Computed values

Within r2SCAN+rVV10, ordered W$_{0.75}$Mo$_{0.25}$S$_{2}$ (Imm2, #44) is found to have a hole mass (harmonic mean over directions) of 0.694 m_e.
Within r²SCAN, FeSn$_{2}$ (Fddd, #70) (spins alternating (001) planes) (remark: doubtful: it includes the strain energy of another functional's geometry) is found to have an energy relative to the ferromagnetic start of 53.42 meV per Fe atom.
C$_{10}$H$_{8}$Cl$_{2}$CuI$_{2}$N$_{2}$ (P$\bar{1}$, #2) was studied in LDA, where its largest spin moment on one atom equals 0.494 μB.
CO$_{2}$ (Pnma, #62) (started as Pna21) was studied in r2SCAN0, where its calculated smallest direct gap equals 9.570 eV.
HfNb3Mo2Ge4 (Amm2) was studied in LDA (remark: doubtful: it includes the strain energy of another functional's geometry), where its formation energy equals -0.43 eV/atom.
Zr$_{6}$OsNi (I4/mmm, #139) was studied in r²SCAN, where its calculated band gap equals 0.00 eV.
ordered Cd$_{0.25}$Zn$_{0.75}$O (R$\bar{3}$m, #166) (+1% biaxial strain in the (0001) plane) was studied in PBEsol (remark: doubtful: the gap is so narrow that the bands may be inverted), where its hole mass (harmonic mean over directions) equals 0.758 m_e.
Ti$_{2}$Co$_{3}$Si (P6$_{3}$/mmc, #194) was studied in r²SCAN, where its bulk modulus equals 222 GPa.
Within MS-PBEl, Lu$_{3}$Rh$_{2}$Pt (P4/mmm, #123) is found to have a formation energy of -1.05 eV/atom.
Within r²SCAN, Au$_{2}$CuAlTe$_{4}$ (Aem2, #39) (at 0.5 GPa) is found to have a lattice constant a of 8.629 Å, a lattice constant b of 8.600 Å, a lattice constant c of 12.23 Å, a density of 7.281 g/cm³, a mean distance to the nearest neighbour of 2.606 Å and a shortest distance from Cu to its first shell of neighbours of 2.546 Å.
CaCoIn$_{2}$ (Cmcm, #63) (on the lattice of CaIrIn2) was studied in vdW-DF, where its density of states within about 0.2 eV of the Fermi level equals 0.842 states/eV per atom.
Within PBEsol, ordered YSn$_{0.75}$Si$_{1.25}$ (C2, #5) is found to have a formation energy of -0.48 eV/atom.
HfCuIr$_{2}$Co$_{2}$Al$_{2}$ (P$\bar{4}$m2, #115) (-3% biaxial strain in the (001) plane) was studied in PBEsol, where its density of states within about 0.2 eV of the Fermi level equals 0.512 states/eV per atom, its energy relative to the unstrained cell equals 13.02 meV/atom and its mean in-plane stress, positive in tension equals -4.275 GPa.
Mo$_{2}$WCo$_{5}$Ni$_{4}$ (Pmm2, #25) was studied in r²SCAN, where its density of states within about 0.4 eV of the Fermi level equals 1.100 states/eV per atom.
Within SCAN, KWOsO$_{6}$ (P312, #149) is found to have a net magnetic moment of 0.33 μB/atom.
MoReS$_{2}$Te$_{2}$ (Cm, #8) (+2.4% shear strain between [001] and [010]) was studied in optB88-vdW, where its density of states within about 0.4 eV of the Fermi level equals 0.269 states/eV per atom.
La4SiGe3 (Cm) was studied in BEEF-vdW, where its calculated band gap equals 0.00 eV.
Within rSCAN, SrNi$_{2}$P$_{2}$ (I4/mmm, #139) is found to have a density of states within about 0.2 eV of the Fermi level of 0.596 states/eV per atom.
C$_{36}$H$_{30}$N$_{4}$ (P$\bar{1}$, #2) (at 2 GPa) was studied in rVV10, where its longest distance from H to its first shell of neighbours equals 1.102 Å and its change in volume equals -10.79 %.
Within mBEEF, V2Pt2Se5Te3 (P3m1) (spins ferromagnetic) is found to have a net magnetic moment of 0.24 μB/atom.
Within r2SCAN+SOC, ScRh$_{4}$Ga$_{3}$ (R$\bar{3}$m, #166) is found to have a formation energy of -0.90 eV/atom.
Within PBEsol, Co$_{3}$NP (Cmcm, #63) is found to have a calculated band gap of 0.00 eV.
Within Stillinger-Weber (force field), ordered Hg$_{0.2}$Zn$_{0.8}$S$_{0.4}$Se$_{0.6}$ (R3m, #160) is found to have a volume of 22.6 Å³/atom.
stannite Cu2CdSnSe4 (I-42m) was studied in SOGGA, where its volume equals 23.8 Å³/atom. Experiment gives it a volume of 24.26 Å³/atom (diffraction).